DFT results

When WS2 (R3m) is measured, the optical gap is 2.07 eV (3R). LDA gives 3R-WS2 (R3m) a calculated band gap of 0.82 eV.
PET-OMat-S (machine-learned potential) gives ordered CdSe0.5Te0.5 (P3m1) a lowest optical phonon at the zone centre (negative if imaginary) of 31.59 cm⁻¹.
LDA gives ordered Si0.5Sn0.5 (Pmma) (under uniaxial strain of -3% in the [010] direction, other dimensions fixed) an energy relative to the unstrained cell of 9.627 meV/atom and a uniaxial stress, positive in tension of -3.953 GPa.
PBEsol gives Ru11Rh (Amm2) (+2.4% biaxial strain in the (010) plane) a volume of 13.8 Å³ per atom.
r2SCAN gives ScIn2GaO6 (R3) a calculated smallest direct gap of 3.258 eV.
MS2 gives a sheet of WSSe (-1.5% biaxial strain in its plane) an energy relative to the unstrained cell of 7.623 meV/atom and a mean in-plane stress, positive in tension of -2.729 N/m.
LDA predicts that vacancy-ordered double perovskite Cl6PdRb2 (Fm-3m) has a birefringence (extraordinary less ordinary index) of 0.000.
PBE predicts that Y2V2AlSb (Amm2) (remark: not the ground state; doubtful: it includes the strain energy of another functional's geometry) has an energy of formation of -0.25 eV per atom.
PBE gives Be5Pd (F-43m) a bulk modulus of 149 GPa.
LDA gives GaBP2 (P-4m2) (remark: doubtful: the gap is so narrow that the bands may be inverted) a mean electron mass of 0.25 electron masses.
PBE gives In2GaAlO6 (P-6m2) (+3% biaxial strain in the (11-20) plane) a volume of 12.0 Å³ per atom.
PBEsol predicts that Co7Ni (Pmm2) (+1.5% isotropic strain within the (001) plane) has a density of states within about 0.2 eV of the Fermi level of 0.859 states/eV per atom, a spin polarisation near the Fermi level of -62.42 %, a largest spin moment on one atom of 1.614 μB, an energy relative to the unstrained cell of 6.018 meV/atom and a mean in-plane stress, positive in tension of 5.999 GPa.
PET-OMat-S (machine-learned potential) predicts that Al3AsP2 (Cm) has a volume of 21.7 Å³ per atom.
PBE predicts that Nb6Fe8Zn15 (Fm-3m) has a volume of 14.7 Å³ per atom.
PBE gives ordered AlAs0.75Sb0.25 (Pmm2) (-2.4% isotropic strain within the (100) plane) a lowest optical phonon at the zone centre (negative if imaginary) of 65.22 cm⁻¹.
PBEsol gives CoPd (P4/mmm) (no spin) a density of states within about 0.4 eV of the Fermi level of 2.466 states/eV per atom.
PBE gives NdNi8P4Si (Pmmn) a volume of 12.7 Å³ per atom.
r2SCAN+rVV10 predicts that IrTe2 (P-3m1) (remark: doubtful: it includes the strain energy of another functional's geometry) has an energy of formation of -0.32 eV per atom.
r2SCAN gives Pb5STe4 (I4/mmm) (-1% biaxial strain in the (001) plane) a hole mass (harmonic mean over directions) of 0.113 m_e.
PBE gives CGe2O6 (C2) (using the Si2CO6 cell parameters) (remark: doubtful) a mean distance from the Ge site to its 4 nearest neighbours of 1.774 Å.
PBEsol gives ordered Na0.6Li0.4F (R-3m) (remark: doubtful) a hole mass (harmonic mean over directions) of 3.008 m_e.
PBE predicts that Cd4Se7Zn3 (Imm2) has an energy of formation of -0.64 eV per atom.
rigid-ion Morse (force field) gives ordered Ge0.5Si0.5O2 (Ima2) (at p = 3 GPa) a volume of 16.1 Å³ per atom.
PET-OMAD-S+D3(BJ) (machine-learned potential) gives Al2TeSe (P63mc) (remark: without LO-TO splitting) a top optical phonon of 444 cm⁻¹.
vdW-DF-cx predicts that BePbSTe (R3m) (remark: doubtful) has a density of states within about 0.2 eV of the Fermi level of 0.257 states/eV per atom.
In experiments on CoGa (Pm-3m), the formation enthalpy is -71 kJ/mol (B2). WC predicts that B2 CoGa (Pm-3m) has an energy of formation of -0.31 eV per atom.
HSE06@PBE predicts that ordered WS0.5Se1.5 (Pmn2_1) has a calculated band gap of 1.41 eV.
PBEsol predicts that Bi4CaCdMn2 (Pmm2) has a density of states within about 0.2 eV of the Fermi level of 0.525 states/eV per atom, a spin polarisation near the Fermi level of 2.44 % and a largest spin moment on one atom of 3.468 μB.
PBE+D3 gives AgCuF4Na (Pc) (+6.75% [010]/[001] shear strain) a largest spin moment on one atom of 0.696 μB.
As measured, MgO3Zn2 (alloy, P63mc) has a band gap of 3.99 eV (film, optical transmission). HSE06@PBE predicts that MgO3Zn2 (P3m1) (+0.75% isotropic strain within the (0001) plane) has a calculated smallest direct gap of 2.998 eV.
Measurements on unstrained WMoS4 (alloy, P63/mmc) find a band gap of 1.4 eV (photoluminescence at ambient conditions). HSE06@PBE gives WMoS4 (P-6m2) (+3% uniaxial strain along [11-20], other dimensions held) a calculated band gap of 1.32 eV.
LDA predicts that ordered Ge1.5Si1.5N4 (C2) (remark: doubtful) has a hole mass (harmonic mean over directions) of 1.338 m_e.